Computed values

MACE-MPA-0 (machine-learned potential) predicts that orthorhombic Fe3Ir3Co8 in Cmmm (-3% [010] uniaxial strain) has an atomic volume of 12.0 Å3/atom.

PET-OMat-S (machine-learned potential) predicts that ZnV2O6 in C2 (remark: doubtful: the cell's symmetry or starting geometry may have kept it from a lower structure) has an atomic volume of 14.6 Å3/atom. Experiment gives it a volume of 11.07 Å³/atom (diffraction).

rVV10 gives C6H10N4O in P-1 an atomic volume of 9.9 Å3/atom. In experiments on C6H10N4O (P-1), the volume is 10.34 Å³/atom (123 K, diffraction).

MACE-MPA-0 (machine-learned potential) gives CaCoSb2 in P4/nmm (at 8 GPa) an atomic volume of 20.8 Å3/atom.